KHBPO5 [Cc]; HSE06 hybrid DFT; calculated least direct gap: 7.90 eV
Fe3NiCs4O8 [P-4]; r2SCAN meta-GGA; density: 5.06 g/cm³; cohesive energy: 4.41 eV/atom
alpha-AgSbS2 [C2/c]; DFT (PBE); volume: 25 Å³ per atom; vs measured: volume 23.17 Å³/atom (diffraction)
SnTl2F6 [Fm-3m]; HSE06 hybrid DFT; calculated least direct gap: 5.73 eV
BaNaAsO4 [P3m1]; HSE06 hybrid DFT; calculated band gap: 5.6 eV
SnZnTl2Se4 [P4_2/mcm]; HSE06 hybrid DFT; calculated least direct gap: 0.90 eV
Mn3As2 [F-43m]; r2SCAN meta-GGA; largest atomic moment: 4.16 μB; magnetisation: 0.00 T; lead of parallel spins over the best other order: -288 meV per magnetic atom; vs measured: Mn3As2 (C2/m): ordered moment 4.48 μB (for Mn, give or take 0.13, the largest of four Mn sites, at 3 K, by neutron diffraction, on a powder), saturation moment per atom 0.1938 μB (magnetometry)
Li47N11Te7 [Cm]; HSE06 hybrid DFT; calculated least direct gap: 3.19 eV
CdPb2F6 [I4/mmm]; PBE0; volume: 16 Å³ per atom
Li5OBr3 [P4/mmm]; DFT (PBE); magnetic moment: 0.0 μB per atom
FeMnF6 [P2/c]; r2SCAN+U; largest atomic moment: 4.03 μB; magnetisation: 0.00 T; lead of parallel spins over the best other order: -63.6 meV per magnetic atom
cryolite-type TiNa3F6; r2SCAN meta-GGA; formation energy: -3.3 eV per atom
TaBiK2O6 [R-3m], gap: HSE06, wavelength: 589, thickness: 500; r2SCAN with independent particles and HSE06's gap; electronic permittivity by independent particles: 5.08
Mn2CoKO6 [Cm]; r2SCAN+U; formation energy: -1.8 eV per atom
Ir6CrV [Fm-3m]; DFT (PBEsol); magnetic moment: 0.2 μB per atom
Pt2Te2Se [R-3m]; r2SCAN+rVV10; volume: 23 Å³ per atom
Be3Ni2Co2Si3 [P-3m1]; r2SCAN meta-GGA; density: 5.31 g/cm³; energy above competing phases: 81 meV/atom; cohesive energy: 4.78 eV/atom; states at Fermi level: 0.46 per eV per atom
Rb3NiO6 [P-1]; r2SCAN+U; volume: 20 Å³ per atom
Sn3PbPd2 [R3m]; r2SCAN meta-GGA; bulk modulus: 82 GPa
Co5Mn2Sb [I4_1/amd]; r2SCAN meta-GGA; volume: 13 Å³ per atom
Sn3MgCs2Ge [R3m]; HSE06 hybrid DFT; calculated band gap: 0.9 eV
MnNaCl3 [I-4]; r2SCAN+U; density: 2.19 g/cm³; energy above competing phases: 159 meV/atom; vs measured: MnNaCl3 (ilmenite type, R-3): density 2.62 g/cm³ (293 K, immersion in toluene)
Pr2MgO4 [Pbam]; r2SCAN meta-GGA (remark: 4f moments left out); magnetic moment: 0.0 μB per atom
Ta4V3 [P6/mmm]; r2SCAN meta-GGA; volume: 16 Å³ per atom